DFT results

GaAuTa4 [I422, no. 97] | r2SCAN | mass density: 15.62 g/cm^3 | average nearest-neighbor distance ⟨d_NN⟩: 2.691 Å | cell parameter a: 6.384 Å | lattice constant c: 5.166 Å | average distance d_avg from Au to the 10 nearest atoms: 2.712 Å
IrCoTi8 [P2_1/m, no. 11], superlattice with a 2 + 2 repeat | r2SCAN | mass density: 6.718 g/cm^3 | average nearest-neighbor distance ⟨d_NN⟩: 2.617 Å | cell parameter a: 7.147 Å | lattice parameter b: 3.066 Å | lattice constant c: 14.30 Å | lattice angle β of the conventional cell: 90.10 degrees
RhCoLa2Sr2 [Amm2, no. 38], superlattice with a 1 + 1 repeat | r2SCAN | mass density: 5.306 g/cm^3 | average nearest-neighbor distance ⟨d_NN⟩: 3.027 Å | cell parameter a: 4.095 Å | lattice parameter b: 3.941 Å | lattice constant c: 23.85 Å | average distance d_avg from Co to the 2 nearest atoms: 2.831 Å
W3Ge [Pm-3n, no. 223] | r2SCAN | mass density: 16.89 g/cm^3 | average nearest-neighbor distance ⟨d_NN⟩: 2.558 Å | cell parameter a: 4.969 Å | average distance d_avg from W to the 14 nearest atoms: 2.887 Å
Nb2IrPtSi2 [P21/c], 2 + 2 superlattice | r2SCAN | mass density: 11.64 g/cm^3 | average nearest-neighbor distance ⟨d_NN⟩: 2.490 Å | cell parameter a: 7.577 Å | lattice parameter b: 7.340 Å | lattice constant c: 6.459 Å | lattice angle β of the conventional cell: 90.09 degrees
CoIrWMo [P4/mmm, no. 123], superlattice with a 2 + 2 repeat | r2SCAN | mass density: 15.83 g/cm^3 | average nearest-neighbor distance ⟨d_NN⟩: 2.692 Å | cell parameter a: 3.807 Å | lattice constant c: 15.37 Å | average distance d_avg from Mo to the 12 nearest atoms: 2.701 Å | average distance d_avg from W to the 12 nearest atoms: 2.699 Å
Ba4Hg3Ga [Pmm2] | r2SCAN | mass density: 6.799 g/cm^3 | average nearest-neighbor distance ⟨d_NN⟩: 3.402 Å | cell parameter a: 4.372 Å | lattice parameter b: 5.351 Å | lattice constant c: 12.74 Å | average distance d_avg from Ba to the 7 nearest atoms: 3.542 Å
FeMn3Ta4 [Pmmm, no. 47] | PBEsol | mass density: 14.17 g/cm^3 | average nearest-neighbor distance ⟨d_NN⟩: 2.611 Å | cell parameter a: 3.031 Å | lattice parameter b: 4.276 Å | lattice constant c: 8.538 Å | average distance d_avg from Ta to the 8 nearest atoms: 2.619 Å
GaInZn2P2O2 [Pm, no. 6], superlattice with a 1 + 1 repeat | r2SCAN | mass density: 5.079 g/cm^3 | average nearest-neighbor distance ⟨d_NN⟩: 2.139 Å | cell parameter a: 5.862 Å | lattice parameter b: 3.762 Å | lattice constant c: 6.067 Å | lattice angle β of the conventional cell: 90.79 degrees
Ag2TiHf [P4mm, no. 99], superlattice with a 1 + 1 repeat | r2SCAN | mass density: 9.975 g/cm^3 | average nearest-neighbor distance ⟨d_NN⟩: 2.908 Å | cell parameter a: 3.010 Å | lattice constant c: 8.123 Å | average distance d_avg from Ti to the 12 nearest atoms: 2.943 Å | average distance d_avg from Hf to the 12 nearest atoms: 2.989 Å
Ag2CaSrAsP [P-3m1, no. 164], superlattice with a 2 + 2 repeat | r2SCAN | mass density: 5.443 g/cm^3 | average nearest-neighbor distance ⟨d_NN⟩: 2.784 Å | cell parameter a: 4.434 Å | lattice constant c: 16.10 Å | average distance d_avg from As to the 3 nearest atoms: 2.561 Å | average distance d_avg from P to the 3 nearest atoms: 2.561 Å
Ru4Cu [C2/m, no. 12] | r2SCAN | mass density: 11.65 g/cm^3 | average nearest-neighbor distance ⟨d_NN⟩: 2.618 Å | cell parameter a: 8.837 Å | lattice parameter b: 2.674 Å | lattice constant c: 6.478 Å | lattice angle β of the conventional cell: 119.4 degrees
MnSeS [P3m1], 1 + 1 superlattice | r2SCAN+rVV10 | mass density: 4.719 g/cm^3 | average nearest-neighbor distance ⟨d_NN⟩: 2.395 Å | cell parameter a: 3.468 Å | lattice constant c: 5.606 Å | average distance d_avg from S to the 3 nearest atoms: 2.356 Å | average distance d_avg from Se to the 3 nearest atoms: 2.472 Å
MoCoRhAl3 [Pmma], 2 + 2 superlattice | r2SCAN | mass density: 7.092 g/cm^3 | average nearest-neighbor distance ⟨d_NN⟩: 2.491 Å | cell parameter a: 4.096 Å | lattice parameter b: 9.499 Å | lattice constant c: 8.153 Å | average distance d_avg from Rh to the 8 nearest atoms: 2.543 Å
Ni2Co3Fe3 [P2/m, no. 10], superlattice with a 1 + 1 repeat | PBEsol | mass density: 8.962 g/cm^3 | average nearest-neighbor distance ⟨d_NN⟩: 2.454 Å | cell parameter a: 4.286 Å | lattice parameter b: 2.471 Å | lattice constant c: 8.207 Å | lattice angle β of the conventional cell: 100.2 degrees
CsCl-type CdNd | PBEsol | mass density: 7.731 g/cm^3 | average nearest-neighbor distance ⟨d_NN⟩: 3.296 Å | cell parameter a: 3.806 Å | average distance d_avg from Cd to the 8 nearest atoms: 3.296 Å; vs experiment: a = 3.82 Å (powder X-ray diffraction)
Nb2Ni3 [P4/nmm] | r2SCAN | mass density: 8.880 g/cm^3 | average nearest-neighbor distance ⟨d_NN⟩: 2.582 Å | cell parameter a: 3.157 Å | lattice constant c: 13.58 Å | average distance d_avg from Nb to the 10 nearest atoms: 2.678 Å
Cu4SnGeS2Te4 [Pmm2], 1 + 1 superlattice | r2SCAN | mass density: 5.720 g/cm^3 | average nearest-neighbor distance ⟨d_NN⟩: 2.406 Å | cell parameter a: 4.213 Å | lattice parameter b: 12.42 Å | lattice constant c: 5.661 Å | average distance d_avg from Ge to the 4 nearest atoms: 2.535 Å
RhCo4 [I4/m, no. 87] | r2SCAN | mass density: 9.649 g/cm^3 | average nearest-neighbor distance ⟨d_NN⟩: 2.506 Å | cell parameter a: 5.709 Å | lattice constant c: 3.577 Å | average distance d_avg from Co to the 12 nearest atoms: 2.543 Å
Pt2Co3Cu3 [R-3m], 1 + 1 superlattice | PBEsol | mass density: 13.03 g/cm^3 | average nearest-neighbor distance ⟨d_NN⟩: 2.564 Å | cell parameter a: 5.127 Å | lattice constant c: 12.72 Å | average distance d_avg from Cu to the 12 nearest atoms: 2.575 Å | average distance d_avg from Co to the 12 nearest atoms: 2.575 Å
SnAg2AsP [P2/c, no. 13], superlattice with a 2 + 2 repeat | r2SCAN | mass density: 7.114 g/cm^3 | average nearest-neighbor distance ⟨d_NN⟩: 2.646 Å | cell parameter a: 7.269 Å | lattice parameter b: 8.004 Å | lattice constant c: 7.066 Å | lattice angle β of the conventional cell: 90.04 degrees
AuAgLi4Sb2 [P-4m2, no. 115], superlattice with a 2 + 2 repeat | r2SCAN | mass density: 6.735 g/cm^3 | average nearest-neighbor distance ⟨d_NN⟩: 2.837 Å | cell parameter a: 4.661 Å | lattice constant c: 13.08 Å | average distance d_avg from Au to the 8 nearest atoms: 2.834 Å | average distance d_avg from Ag to the 8 nearest atoms: 2.860 Å
Ni3Mo [Pm-3m, no. 221] | PBEsol | mass density: 9.736 g/cm^3 | average nearest-neighbor distance ⟨d_NN⟩: 2.541 Å | cell parameter a: 3.593 Å | average distance d_avg from Ni to the 12 nearest atoms: 2.541 Å
Zn4TeSSe2 [I-4], 1 + 1 superlattice | HSE06 | mass density: 5.083 g/cm^3 | average nearest-neighbor distance ⟨d_NN⟩: 2.435 Å | cell parameter a: 5.746 Å | lattice constant c: 11.46 Å | average distance d_avg from S to the 4 nearest atoms: 2.382 Å | average distance d_avg from Te to the 4 nearest atoms: 2.612 Å